Simulation summary

| formula | symmetry | system | functional | remark | calculated Eg [eV] | measured |
|---|---|---|---|---|---|---|
| Ra₂ZnSeO₆ | Fm3̄m | in the unit cell of Ra₂ZnTeO₆ | HISS | doubtful | 1.81 | - |
| ordered In₀.₇₅Ga₀.₂₅N | P4̄3m | - | HSEsol | - | 0.89 | - |
| strontium sulfate | I4₁/amd | in the unit cell of CaSO₄ | HSE | - | 8.48 | - |
| Ga₃Al₄P₇ | R3m | - | HISS+SOC | - | 2.44 | - |
| 3R-MoSe2 | R3m | +2.4% biaxial strain in the (0001) plane | HSE06+D3(BJ) | - | 1.00 | MoSe2 (3-layer polytype, R3m): optical gap 1.4 eV (nanostructure, 2 layers, 4 K, photoluminescence) |
| CaAgP | P6₃/mmc | - | SCAN+rVV10 | - | 0.41 | - |
| copper diselenite | C2/c | - | HSE06+D3(BJ) | not the ground state | 3.03 | - |
| ordered Si₀.₇₅Ge₀.₂₅TeI | P1 | biaxially strained by -2.25% in the (010) plane | M11-L | - | 1.16 | - |
| LaRh₂PtB | P4/mmm | - | PBEsol+DMFT | - | 0.00 | - |
| CsRbBr2F2 | I4mm | at 4 GPa | GGA-PBEsol | - | 2.43 | - |
| tetragonal yttrium niobate | I4₁/a | - | GGA-PBEsol | - | 3.83 | YNbO4 (C2/c): band gap 4.4 eV (transmittance) |
| Zr₂Mo | Fmmm | - | HSEsol | - | 0.00 | - |
| Sc₂TiN₂ | Immm | in the unit cell of Sc₂ZrN₂ | HISS | - | 0.00 | - |
| B4AsBi3 | I-42m | - | HSE | - | 1.12 | - |
| Pb₂GaNbO₆ | P4/mmm | - | GGA-PBEsol | - | 1.14 | - |
| NaLiPdF₆ | P312 | - | DD-RSH-CAM | - | 8.85 | - |